| Compound | Space group | System | Method | Remark | Result | measured |
|---|---|---|---|---|---|---|
| cubic BaZrO$_{3}$ | Pm$\bar{3}$m | - | DFT-PBEsol | - | mean atomic volume 14.6 A^3/atom | volume 14.73 Å³/atom (diffraction) |
| BaSi$_{2}$ | P6/mmm | - | DFT-PBEsol | - | mean atomic volume 24.4 A^3/atom | volume 26.87 Å³/atom (diffraction) |
| cubic Ba2BiTaO6 | Fm-3m | - | DFT-PBE | - | calculated energy gap 2.73 eV | Ba2BiTaO6 (R-3): band gap 3.2 eV (film, 40 nm, optical absorption) |
| Zn2SSe | P-4m2 | +1.5% biaxial strain in the (110) plane | Stillinger-Weber (force field) | - | strain energy per atom 3.607 meV/atom; direction-averaged in-plane stress σ$_{ip}$ (positive for tension) 1.774 GPa | - |
| WTe$_{2}$ | - | free-standing 2D crystal | rSCAN | - | CBM depth below vacuum 3.79 eV | - |
| LiMn$_{2}$Se$_{4}$ | Fd$\bar{3}$m | - | SevenNet-0 (machine-learned potential) | without LO-TO splitting | ω$_{max}$(Γ) 275 cm⁻¹ | - |
| Li$_{2}$TaSbO$_{6}$ | R3 | - | DFT-PBEsol | - | bulk modulus B$_{0}$ 143 GPa | - |
| Cd$_{2}$STe | Cm | - | DFT-r2SCAN | - | cell length a 28.81 angstrom; b 4.400 angstrom; c-axis length 7.603 angstrom; density 5.318 g cm⁻³; avg. NN distance r$_{NN}$ 2.621 angstrom; interaxial angle β in the conventional cell 94.76 deg | - |
| LiGaTe$_{2}$ | R3m | - | SevenNet-0 (machine-learned potential) | - | mean atomic volume 30.3 A^3/atom | - |
| Si$_{2}$GeSn | P3m1 | - | revPBE | - | N(E) within ~0.2 eV of E$_{F}$ 0.204 states/eV per atom | - |
| MnCo$_{2}$Ni | Pmma | +1% uniaxial strain along [010] | DFT-PBE | - | mean atomic volume 11.1 A^3/atom | - |
| PbGe$_{3}$ | C2/m | - | DFT (LDA) | - | mean atomic volume 26.7 A^3/atom | - |
| LiTaO$_{3}$ | R3 | R3 order with 71% unlike pairs | DFT-PBE | - | mean atomic volume 12.4 A^3/atom | LiTaO3 (R3c): volume 10.57 Å³/atom (293 K, diffraction) |
| MgZn | P63/mmc | - | DFT-PBEsol | - | mean atomic volume 16.8 A^3/atom | - |
| Sb$_{2}$O$_{2}$BrI | P4mm | - | PBE+D3 | - | mean atomic volume 22.1 A^3/atom | - |
| zinc-blende BP | F$\bar{4}$3m | - | DFT-PBE | - | calculated energy gap 1.23 eV | band gap 2.0 eV (298 K) |
| trigonal Te | P3121 | - | DFT-PBE | - | bulk modulus B$_{0}$ 18 GPa | bulk modulus 23 GPa (298 K) |
| Zr$_{3}$S$_{5}$Se | - | free-standing 2D crystal | DFT-PBE | - | avg. NN distance r$_{NN}$ 2.577 angstrom; thickness between the outermost atoms 3.092 angstrom; cell length a 3.702 angstrom; b 19.20 angstrom; average Zr-site bond length (6 nearest neighbors) 2.593 angstrom | - |
| Ag3Cu3Sn2 | R3m | - | PET-OMat-S (machine-learned potential) | - | E$_{form}$ 0.11 eV per atom | - |
| Ba2CaB2O6 | C2/m | -2% biaxial strain in the (001) plane | DFT-PBEsol | - | cell length a 9.462 angstrom; b 5.315 angstrom; c-axis length 6.650 angstrom; density 4.865 g cm⁻³; avg. NN distance r$_{NN}$ 1.708 angstrom; shortest O nearest-neighbour distance 1.381 angstrom | Ba2CaB2O6 (C2/m): a = 9.636, b = 5.432, c = 6.635 Å (crystal structure determination by diffraction, on the paper's own axes) |
| CO$_{2}$ | C2/c | - | DFT (LDA) | - | E$_{form}$ -1.08 eV per atom | - |
| B2 HfCo | Pm-3m | at 4 GPa | DFT-PBE | not the ground state; doubtful | magnetization M 0.36 Bohr magnetons per atom | - |
| Hf3ZrC2N2 | C2/m | +2.4% biaxial strain in the (001) plane | PET-OMat-S (machine-learned potential) | - | strain energy per atom 21.46 meV/atom; direction-averaged in-plane stress σ$_{ip}$ (positive for tension) 11.28 GPa | - |
| MnSi$_{2}$ | I4/mcm | - | SevenNet-l3i5 (machine-learned potential) | - | bulk modulus B$_{0}$ 160 GPa | - |
| D022 TaAl$_{3}$ | - | - | rev-vdW-DF2 | - | N(E) within ~0.2 eV of E$_{F}$ 0.155 states/eV per atom; Fermi-surface average of v$_{F}$ 3.398 10⁵ m/s | - |
| SrHfZn$_{6}$Ge$_{3}$ | P$\bar{6}$ | +1.6% biaxial strain in the (0001) plane | DFT-PBEsol | - | N(E) within ~0.4 eV of E$_{F}$ 0.277 states/eV per atom; strain energy per atom 4.188 meV/atom; direction-averaged in-plane stress σ$_{ip}$ (positive for tension) 2.393 GPa | - |
| Co2PCl | R3m | at 4 GPa | DFT (LDA) | - | N(E) within ~0.2 eV of E$_{F}$ 0.566 states/eV per atom; Fermi-surface average of v$_{F}$ 2.709 10⁵ m/s; spin polarization near the Fermi level -37.59 %; largest on-site spin moment 1.164 μB | - |
| Mg$_{3}$Zn$_{2}$O$_{5}$ | R$\bar{3}$m | - | vdW-DF2 | doubtful | direction-averaged hole mass m$_{h}$ (harmonic mean) 1.310 m_0 | - |
| Ta$_{4}$NbC$_{5}$ | I4/mmm | +1.2% shear strain between [001] and [110] | DFT-PBE | - | avg. NN distance r$_{NN}$ 2.232 angstrom; shortest Nb nearest-neighbour distance 2.240 angstrom; first-shell Nb bond distance (max.) 2.248 angstrom | - |
| NiWMoAl | F$\bar{4}$3m | - | DFT (LDA) | - | E$_{form}$ 0.08 eV per atom | - |
| ScAlIn$_{2}$N$_{4}$ | P2/m | +1% biaxial strain in the (001) plane | DFT-PBE | doubtful | total (electronic + ionic) dielectric constant 61.5 | - |
| Ag$_{2}$InSn | P$\bar{6}$m2 | +1.5% uniaxial strain along [0001], other dimensions held | DFT-PBE | doubtful | Fermi-surface average of v$_{F}$ 9.284 10⁵ m/s | - |